Crystal & Symmetry & System & Method & Remark & Average volume per atom [Å³/atom] & experimental value \\
\hline
tetragonal KLaRu$_2$O$_6$ & I-42m, no. 121 & - & PBEsol & doubtful & 11.9 & - \\
rhombohedral Co$_3$NiSi$_8$ & R-3m, no. 166 & [11-20] axis strained uniaxially by +1% & PET-OMAD-S (machine-learned potential) & - & 12.6 & - \\
rhombohedral La$_2$ScFeO$_6$ & R-3, no. 148 & - & r2SCAN & - & 12.7 & - \\
BiNbTe4 & No. 74 & - & r2SCAN & - & 34.6 & - \\
orthorhombic GeSc$_2$SeTe$_3$ & Imm2, no. 44 & [001] axis strained uniaxially by +1.5% & PBEsol & - & 27.0 & - \\
cubic Be$_4$Te$_3$Se & P-43m, no. 215 & - & PBEsol & - & 20.8 & - \\
tetragonal KCoMnAs$_2$ & I-4m2, no. 119 & - & PBEsol & - & 19.4 & - \\
NaSi5 & P-421m & - & PET-OMat-S (machine-learned potential) & - & 18.3 & - \\
GaAs & - & - & GFN1-xTB (tight binding) & - & 24.1 & volume = 22.59 Å³/atom (diffraction) \\
beta-NiZn & Pm-3m & - & MACE-MPA-0 (machine-learned potential) & - & 12.1 & volume = 12.30 Å³/atom (diffraction) \\
trigonal SrAl$_2$Si$_2$ & P-3m1, no. 164 & at 6 GPa & r2SCAN & - & 20.9 & - \\
cubic PdSe$_2$ & Pa-3, no. 205 & -1.5% equibiaxial strain in (010) & r²SCAN+rVV10 & - & 20.2 & unstrained PdSe2 (Pbca): volume = 21.20 Å³/atom (diffraction) \\